DFT results

| Compound | Symmetry | System | Functional | Remark | Largest spin moment on one atom [μB] | measured |
|---|---|---|---|---|---|---|
| Ba3SrNi4F16 | Cm, #8 | - | PBE+U | - | 1.840 | - |
| La2TiNiO6 | Fm-3m, #225 | - | PBEsol | - | 1.525 | La2TiNiO6 (P21/c): ordered moment 2.05 μB (for Ni, 1.5 K, neutron powder diffraction) |
| calcite-type NiCO3 | - | ferromagnetic order | PBEsol+U | - | 1.701 | NiCO3 (R-3c): ordered moment 1.9 μB (for Ni, at 4.5 K, by neutron diffraction, on a powder) |
| MnZn3SeTe3 | Amm2, #38 | P = 4 GPa | vdW-DF-cx | - | 4.343 | - |
| CuMnF5 | P2_1/c, #14 | - | r2SCAN | - | 3.820 | - |
| MnSe | R-3m, #166 | - | PBEsol+U | - | 4.513 | - |
| B2 HfCo | Pm-3m | - | PBEsol | - | 0.740 | - |
| TlVW2O8 | Imma, #74 | - | PBE+U | - | 1.860 | - |
| Co2TeS2O8 | C2/c, #15 | - | r2SCAN | - | 2.690 | - |
| siderite (FeCO3) | R-3c | - | PBE+U | not the ground state | 3.788 | ordered moment 5 μB (calcite type, for Fe, neutron diffraction) |
| AgNdO2 | I4_1/amd, #141 | - | PBEsol+U | - | 2.844 | - |
| H2InFeO4 | Pm, #6 | - | r2SCAN | - | 4.017 | - |